Within PET-OMAD-S (machine-learned potential), HfSn3S8 (space group P2, no. 3) is found to have a compression modulus of 75 GPa.
Within PET-OMat-S (machine-learned potential), Ag4Zn2Al (space group Cmmm) is found to have a compression modulus of 80 GPa.
Zr2Ti2SnSb (space group I4mm, no. 107) was studied in DFT (PBEsol), where its compression modulus equals 123 GPa.
MgZnCdBeSe4 (space group I-4) was studied in MACE-MPA-0 (machine-learned potential), where its compression modulus equals 54 GPa.
Au3Hg2In3Te8 (space group P-4, no. 81) was studied in SevenNet-l3i5 (machine-learned potential), where its compression modulus equals 39 GPa.
Within DFT (PBEsol), K4Pd2SO5 (space group Cm, no. 8) is found to have a compression modulus of 47 GPa.
Within DFT (PBEsol), Hg2Zn2SSe3 (space group R3m, no. 160) is found to have a compression modulus of 58 GPa.
WMoSi2C4 (space group P3m1, no. 156) was studied in PET-OMat-S (machine-learned potential), where its compression modulus equals 214 GPa.
Within PET-MAD-S 1.6+D3(BJ) (machine-learned potential), CdBe6S7 (space group R3m, no. 160) is found to have a compression modulus of 89 GPa.
Ge4SnC3 (space group P3m1) was studied in DFT-LDA, where its compression modulus equals 120 GPa.
Within DFT (PBEsol), Sc2ZrAuCu2Al3 (space group Amm2, no. 38) is found to have a compression modulus of 116 GPa.
Within hybrid DFT (HSE06), ScLiZnAl (space group F-43m, no. 216) is found to have a compression modulus of 71 GPa.
NiCu3Al2 (space group P-3m1, no. 164) was studied in PET-OMat-S (machine-learned potential), where its compression modulus equals 129 GPa.
In7PAs6 (space group R3m, no. 160) was studied in DFT (PBEsol), where its compression modulus equals 57 GPa.
NbVO5 (space group Ama2, no. 40) was studied in HSE03, where its compression modulus equals 62 GPa.
SrSiO3 (space group P212121, no. 19) was studied in SevenNet-0+D3(BJ) (machine-learned potential), where its compression modulus equals 57 GPa. As measured, SrSiO3 (Pm-3m) has a bulk modulus of 211 GPa (diamond-anvil cell P-V data).